First-principles data

Compound	Symmetry	System	Functional	Remark	Result	observed
Sc2GaAlO6	#146	-	MACE-MPA-0 (machine-learned potential)	-	shear modulus (Hill average) 87.38 GPa; Young's modulus (Hill average) 224.7 GPa; elastic constant C11 336.1 GPa; elastic constant C12 156.0 GPa; elastic constant C13 97.03 GPa; elastic constant C33 240.9 GPa	-
NaAsF6	Fm-3m	on the lattice of NaSbF6	GGA-PBE	-	shear modulus (Hill average) 4.28 GPa; Young's modulus (Hill average) 11.17 GPa; elastic constant C11 23.71 GPa; elastic constant C12 2.49 GPa; elastic constant C44 2.08 GPa	-
Ruddlesden-Popper Sr2ZrO4	-	at 4 gigapascals	GGA-PBE	-	shear modulus (Hill average) 71.33 GPa; Young's modulus (Hill average) 182.1 GPa; elastic constant C11 271.2 GPa; elastic constant C12 54.08 GPa; elastic constant C13 80.50 GPa	-
InTe	#194	-	PBE+D3(BJ)	-	shear modulus (Hill average) 13.02 GPa; Young's modulus (Hill average) 32.88 GPa; elastic constant C11 50.64 GPa; elastic constant C12 16.33 GPa; elastic constant C13 10.62 GPa	-
Sc5N4P	#166	-	MACE-MPA-0 (machine-learned potential)	-	shear modulus (Hill average) 116.5 GPa; Young's modulus (Hill average) 282.3 GPa; elastic constant C11 312.4 GPa; elastic constant C12 75.41 GPa; elastic constant C13 94.79 GPa; elastic constant C33 314.6 GPa	-
Hg4SeTe3	#215	-	Stillinger-Weber (force field)	-	shear modulus (Hill average) 15.23 GPa; Young's modulus (Hill average) 41.01 GPa; elastic constant C11 59.55 GPa; elastic constant C12 36.82 GPa; elastic constant C44 18.53 GPa; Poisson's ratio (Hill average) 0.346	-
IrNi3Si4	Pm	-	PET-OMat-S (machine-learned potential)	-	shear modulus (Hill average) 74.03 GPa; Young's modulus (Hill average) 194.8 GPa; Poisson's ratio (Hill average) 0.316; longitudinal speed of sound in a polycrystal 5.946 km/s; transverse speed of sound in a polycrystal 3.087 km/s; elastic Debye temperature 439.2 K	-
Cu3Zn2S5	I4/mmm	-	SevenNet-l3i5 (machine-learned potential)	-	shear modulus (Hill average) 28.67 GPa; Young's modulus (Hill average) 77.92 GPa; elastic constant C11 131.6 GPa; elastic constant C12 69.26 GPa; elastic constant C13 74.42 GPa; elastic constant C33 129.8 GPa	-
α-cristobalite SiO2	#92	-	PET-OMAD-S (machine-learned potential)	-	shear modulus (Hill average) 37.87 GPa; Young's modulus (Hill average) 55.61 GPa; elastic constant C11 50.57 GPa; elastic constant C12 1.77 GPa; elastic constant C13 -8.37 GPa; elastic constant C33 40.23 GPa	shear modulus = 39.1 GPa (α-cristobalite, 298 K, isotropic average), Young's modulus = 65.17 GPa (α-cristobalite, 298 K, isotropic aggregate average from single-crystal elastic constants), C11 = 59.4 GPa (Brillouin scattering), C12 = 3.8 GPa (Brillouin scattering), C13 = -4.4 GPa (Brillouin scattering), C33 = 42.4 GPa (single crystal, Brillouin scattering)
gamma′-Ni3Al	-	-	EAM (force field)	-	shear modulus (Hill average) 43.51 GPa; Young's modulus (Hill average) 115.8 GPa; elastic constant C11 146.2 GPa; elastic constant C12 98.27 GPa; elastic constant C44 64.84 GPa; Poisson's ratio (Hill average) 0.331	shear modulus = 77 GPa (γ', polycrystalline average), Young's modulus = 201 GPa (γ', polycrystalline average), C11 = 230 GPa (L1_2, extrapolated to 0 K), C12 = 147.9 GPa (single crystal, 300 K), C44 = 125 GPa (quoted from Yoo), Poisson's ratio = 0.305 (polycrystal, 298 K)
LaRu3Pb2	#191	-	SevenNet-l3i5 (machine-learned potential)	-	shear modulus (Hill average) 26.66 GPa; Young's modulus (Hill average) 74.76 GPa; elastic constant C11 151.3 GPa; elastic constant C12 115.0 GPa; elastic constant C13 107.0 GPa; elastic constant C33 184.8 GPa	-
3C-SiC	F-43m	-	non-SCC DFTB (tight binding)	-	shear modulus (Hill average) 186.1 GPa; Young's modulus (Hill average) 425.5 GPa; energy relative to the P63mc structure -4.03 meV/atom; Poisson's ratio (Hill average) 0.143; Vickers hardness (empirical estimate) 28.10 GPa; longitudinal speed of sound in a polycrystal 11.89 km/s	shear modulus = 168.3 GPa (β, cubic), Young's modulus = 480 GPa (β, single crystal, whisker), Poisson's ratio = 0.19 (β), microindentation hardness = 2500 kgf/mm² (β, cubic), longitudinal speed of sound = 11.2 km/s (cubic)
YGaN2	P4/mmm	-	SevenNet-0 (machine-learned potential)	-	shear modulus (Hill average) 97.75 GPa; Young's modulus (Hill average) 251.6 GPa; elastic constant C11 313.8 GPa; elastic constant C12 119.1 GPa; elastic constant C13 136.0 GPa; elastic constant C33 369.7 GPa	-
FeNbO4	Cmmm	-	PET-OMat-S (machine-learned potential)	not the ground state	shear modulus (Hill average) 78.10 GPa; Young's modulus (Hill average) 205.3 GPa; Poisson's ratio (Hill average) 0.314; longitudinal speed of sound in a polycrystal 7.547 km/s; transverse speed of sound in a polycrystal 3.927 km/s; elastic Debye temperature 577.5 K	-
FePd	#166	-	MACE-MPA-0 (machine-learned potential)	-	shear modulus (Hill average) 64.11 GPa; Young's modulus (Hill average) 170.1 GPa; elastic constant C11 271.0 GPa; elastic constant C12 120.7 GPa; elastic constant C13 91.55 GPa; elastic constant C33 323.3 GPa	-
Ru7Co	#47	-	PET-OMat-S (machine-learned potential)	-	shear modulus (Hill average) 160.5 GPa; Young's modulus (Hill average) 402.0 GPa	-
rock-salt InSb	Fm-3m	-	PET-MAD-S 1.6 (machine-learned potential)	-	shear modulus (Hill average) 26.30 GPa; Young's modulus (Hill average) 67.34 GPa; elastic constant C11 118.6 GPa; elastic constant C12 17.31 GPa; elastic constant C44 16.41 GPa	InSb (F-43m): shear modulus = 22.1 GPa (isotropic average of measured elastic constants); InSb (zincblende, F-43m): Young's modulus = 61.9 GPa (isotropic polycrystal average)
Pt4Ni2Ge2Si	#38	-	PET-OMat-S (machine-learned potential)	-	shear modulus (Hill average) 46.50 GPa; Young's modulus (Hill average) 128.0 GPa; Poisson's ratio (Hill average) 0.376; longitudinal speed of sound in a polycrystal 4.146 km/s; transverse speed of sound in a polycrystal 1.847 km/s; elastic Debye temperature 254.5 K	-
zinc-blende CdS	-	-	PET-OMat-S+D3(BJ) (machine-learned potential)	-	shear modulus (Hill average) 17.19 GPa; Young's modulus (Hill average) 46.89 GPa; elastic constant C11 70.35 GPa; elastic constant C12 51.19 GPa; elastic constant C44 25.40 GPa; Poisson's ratio (Hill average) 0.364	CdS (P63mc): shear modulus = 15 GPa, Young's modulus = 42 GPa, Poisson's ratio = 0.364 (isotropic average of measured elastic constants)
cubic MoC	#225	at 3 gigapascals	PET-OMAD-S (machine-learned potential)	-	shear modulus (Hill average) 118.5 GPa; Young's modulus (Hill average) 318.8 GPa; elastic constant C11 662.8 GPa; elastic constant C12 183.9 GPa; elastic constant C44 70.88 GPa; Poisson's ratio (Hill average) 0.345	MoC (hexagonal) at ambient pressure: Poisson's ratio = 0.204
SiSSe	#156	lattice fixed to that of GeSSe	PBE+D3(BJ)	-	shear modulus (Hill average) 25.00 GPa; Young's modulus (Hill average) 58.34 GPa; elastic constant C11 123.1 GPa; elastic constant C12 26.96 GPa; elastic constant C13 4.77 GPa	-
Mg2PI	#156	-	GGA-PBEsol	-	shear modulus (Hill average) 9.21 GPa; Young's modulus (Hill average) 24.59 GPa; elastic constant C11 61.09 GPa; elastic constant C12 33.77 GPa; elastic constant C13 8.93 GPa	-
HfV4C3	#194	-	PET-MAD-S 1.6 (machine-learned potential)	-	shear modulus (Hill average) 31.94 GPa; Young's modulus (Hill average) 90.72 GPa; elastic constant C11 277.1 GPa; elastic constant C12 203.9 GPa; elastic constant C13 95.70 GPa; elastic constant C33 357.9 GPa	-
MgAgP	#62	-	GGA-PBE	-	shear modulus (Hill average) 17.33 GPa; Young's modulus (Hill average) 48.40 GPa; Poisson's ratio (Hill average) 0.396; longitudinal speed of sound in a polycrystal 4.451 km/s; transverse speed of sound in a polycrystal 1.844 km/s; elastic Debye temperature 238.3 K	-